Formula  Method  Incompressibility [GPa]  experimental value
AlSb  vdW-DF2  41  bulk modulus = 58.2 GPa